First-principles data

orthorhombic FeTe2, -3% uniaxial strain along [010], other dimensions held by RPBE (remark: doubtful: the gap is so narrow that the bands may be crossed or inverted) => computed energy band gap 0.08 eV [experiment: unstrained FeTe2 (Pnnm): band gap = 0.35 eV (electrical transport)]